DFT results

Within r2SCAN, orthorhombic Re₂W₁₀GeSi (Pmma) is found to have a magnetic moment per atom of 0.00 μ_B/atom.

A (21̄1̄1)-oriented surface of trigonal NaAg₂Y₃F₁₂ (sodium silver yttrium fluoride) (P3) was studied in r2SCAN, where its E_surf equals 0.69 J/m².

Within r2SCAN, orthorhombic BaLuAgSe₃ (barium lutetium silver selenide) (Cmcm) is found to have an average volume per atom of 26.6 A^3/atom.

Within HSE06, orthorhombic AsS (Pbcn) is found to have a calculated band-gap energy of 1.21 eV. Measurements on AsS (realgar, P21/c) find a band gap of 2.5 eV.

Within an optimally tuned hybrid, chalcopyrite BeSiN₂ is found to have a calculated band-gap energy of 5.71 eV.

Within r2SCAN, rhombohedral Ba₇Nb₆O₂₁ (barium niobium oxide) (R3̄m) is found to have a bulk modulus of 137 GPa.

Within r2SCAN, the (001) surface of TaMoS4 (Pbcm) is found to have a work function of 6.13 eV.

orthorhombic SnMgN₂ was studied in HSE06, where its calculated minimum vertical gap between the valence and conduction bands equals 2.30 eV and its calculated Eg (with SOC) equals 2.30 eV. When SnMgN2 (alloy, Fm-3m) is measured, the band gap is 2.3 eV.

hexagonal Yb-Ga compound YbGa₃ (P6₃/mmc) was studied in r2SCAN, where its bulk modulus equals 54 GPa.

A (101̄1)-oriented surface of hexagonal MgPt₃B₂ (magnesium platinum boride) (P6₂22) was studied in r2SCAN, where its E_surf equals 1.43 J/m².

Within r2SCAN, a (210)-oriented surface of orthorhombic La₂ZrO₅ (lanthanum zirconium oxide) (Pnma) is found to have an ionization potential of 5.95 eV.

Within r2SCAN+rVV10, LaSb2Se (P4/nmm) is found to have a magnetic moment per atom of 0.00 μ_B/atom.

rhombohedral Ba₃BeO₄ (barium beryllium oxide) (R3̄c) was studied in SCAN, where its magnetic moment per atom equals 0.00 μ_B/atom.

Within r2SCAN, triclinic Ga₁₁Ca₁₂Si₁₂AsN₃₆ (P1) is found to have a calculated band-gap energy of 2.88 eV.

Within r2SCAN+rVV10, a chalcopyrite AlCuTe₂(110) slab is found to have an ionization potential of 5.20 eV.

Within r2SCAN, trigonal NaCuNb₂S₄ (sodium copper niobium sulfide) (P3m1) is found to have an average volume per atom of 17.2 A^3/atom.

Within spin-polarised G0W0@HSE06 (with PBEsol+U's spin-orbit coupling added), Ti2O3 (Immm) (start: HSE06) is found to have a SOC-corrected G₀W₀ bandgap (HSE06 starting point) of 2.02 eV, a conduction-band-edge exchange splitting ΔEex (G₀W₀/HSE06 + SOC) of 0.00 eV and a separation between the CBM and the lowest empty d state in spin-orbit-corrected one-shot GW starting from HSE06 of 0.00 eV.

Ge2MoN4 (P-6m2) was studied in HSE06, where its calculated minimum vertical gap between the valence and conduction bands equals 1.98 eV and its calculated Eg (with SOC) equals 1.24 eV.

Within r2SCAN, orthorhombic Tc-Co compound Tc₃Co (Pmmn) is found to have a crystallographic density Dx of 10.91 g cm⁻³, a cohesive energy of 5.79 eV per atom and a density of states at the Fermi level of 0.912 per eV per atom.

Rh7CuGe8 (Cm) was studied in r2SCAN, where its bulk modulus equals 166 GPa.

BiNb2S4 (Pmc21) was studied in r2SCAN+rVV10, where its bulk modulus equals 62 GPa.

A (110)-oriented surface of orthorhombic MnCoB₂ (manganese cobalt boride) (Amm2) was studied in r2SCAN, where its E_surf equals 2.09 J/m².

Within r2SCAN+rVV10, a hexagonal Sc₁₆Ni₄KGe₄Te₁₆(0001) slab (P6̄m2) (nonmagnetic calculation) is found to have a work function of 3.06 eV.

Within r2SCAN, tetragonal V-Tc-Ni compound V₅TcNi₂ (P4̄m2) is found to have an average volume per atom of 12.6 A^3/atom.